trigonal InSiO₃(112̄0) surface (No. 162), 9.5 Å film
functional: DFT (PBEsol)
ionization potential: 7.20 eV

monoclinic SrAgBiSe₃(0 1 0) surface (No. 11), 4.2 Å film
functional: HISS+SOC
theoretical energy band gap: 2.36 eV

MnPt₂Se₆, neutral selenium on the platinum site in a sheet, 27-atom cell
functional: r2SCAN meta-GGA
thickness between the outermost atoms: 2.891 Å
average nearest-neighbor outward relaxation at the defect site: 0.124 Å
maximum atomic displacement in the host lattice: 0.139 Å

trigonal BaOsFeO₆ (No. 149)
functional: DFT (PBEsol)
remark: doubtful; without LO-TO splitting
maximum zone-center phonon frequency (no LO-TO splitting): 690 1/cm

hexagonal KPb₂C₂O₆F (No. 194)
functional: vdW-DF-C09
theoretical energy band gap: 2.96 eV
experiment: band gap 3.9 eV (UV-vis absorption edge)

ullmannite-type IrSbSe (P213), (001) surface, 6.2 Å film
functional: HSE06 hybrid DFT
electron affinity (EA): 4.30 eV

CaScSe2 (P4/mmm), (110) surface, 14.0 Å film
functional: DFT (PBEsol)
DOS within ~0.2 eV of EF: 0.459 states/eV per atom

triclinic Ba₆FeCoC₈ (No. 2)
functional: WC
remark: doubtful: it includes the strain energy of another functional's geometry
E_form: 0.03 eV atom⁻¹

orthorhombic PdCu₅Zn₆(0 1 0) surface (No. 65), 5.7 Å film
functional: r2SCAN+D3(BJ)
surface energy per unit area: 1.87 J m-2

rhombohedral Y₄Ru₂Ag (No. 166)
functional: HSE06 hybrid DFT
theoretical energy band gap: 0.00 eV

MAX-phase Ti₂GaN(101̄0) surface, 12.9 Å film
functional: HSE06 hybrid DFT
theoretical energy band gap: 0.00 eV

tetragonal AgGa₂Se₄ (No. 111), cadmium dopant on a silver site, 1 in 4
functional: HSE06 hybrid DFT
DOS within ~0.4 eV of EF: 0.360 states/eV per atom